Calculated properties

Within HSE06@PBE, GaCl₂ (gallium dichloride) in Pnna, #52 (under biaxial strain of +3% in the (001) plane) is found to have a calculated band gap Eg of 4.78 eV.
Within PBE+D3(BJ), Li₂S (lithium sulfide) in Fm3̄m, #225 is found to have a V/N of 14.4 Å³ per atom. Experiment gives it a volume of 15.62 Å³/atom (diffraction).
Within EAM (force field), Au (gold) in Cmcm, #63 (remark: doubtful) is found to have a Debye temperature from elastic constants of 162.5 K. When Au (fcc, Fm-3m) is measured, the Debye temperature is 170 K.
Within GGA-PBEsol, ZnMgO₂ in C2/m, #12 (under biaxial strain of +3% in the (001) plane) is found to have a hole effective mass (harmonic mean over directions) of 1.525 m0, a strain-induced change in total energy of 14.75 meV atom⁻¹ and an average in-plane stress (tensile positive) of 7.729 GPa.
A sheet of NiOCl was studied in GGA-PBE (remark: doubtful), where its E_form equals -0.70 eV per atom.
Within GGA-PBEsol, SnZrSi₂O₈ in Immm, #71 (under biaxial strain of -1.5% in the (001) plane) is found to have a conduction-band effective mass of 0.39 m0.
TiHfS₄ in P3m1, #156 was studied in r2SCAN+rVV10, where its conduction-band effective mass equals 1.01 m0.
NbTaO₅ in P2/m, #10 was studied in GGA-PBE, where its V/N equals 17.8 Å³ per atom.
Al₂SeS in P6̄m2, #187 (under biaxial strain of -2.4% in the (0001) plane) was studied in PBE+D3(BJ) (remark: without LO-TO splitting), where its highest Γ-point phonon frequency equals 500 cm⁻¹.
Within MACE-MPA-0 (machine-learned potential), SnCuPd₂ in Pmm2, #25 is found to have an E_form of -0.35 eV per atom.
HfWSi₂ in P6̄m2, #187 (keeping the WTiSi₂ lattice) was studied in GGA-PBE, where its density of states within about 0.2 eV of the Fermi energy equals 0.397 states/eV per atom and its average Fermi velocity equals 4.907 10⁵ m/s.
AlB₂N₃ in Fmm2, #42 was studied in HSE06@PBE, where its calculated minimum vertical band gap equals 3.756 eV.
Within r²SCAN, MoAl₆O₁₂ in R3̄, #148 (remark: doubtful) is found to have a hole effective mass (harmonic mean over directions) of 1.020 m0.
Al₂EuSi₂ in P3̄m1, #164 (+1% uniaxial strain parallel to [0001]) was studied in GGA-PBE, where its mean ε_trans equals -0.192 %.
Within GGA-PBEsol, SnFe₂PbO₆ in R3, #146 (-0.8% uniaxial strain parallel to [0001]) is found to have a mean ε_trans of 0.182 %.
Bi₂SnSe₄ in Cmme, #67 was studied in DFT-LDA (remark: doubtful: it includes the strain energy of another functional's geometry), where its E_form equals -0.29 eV per atom.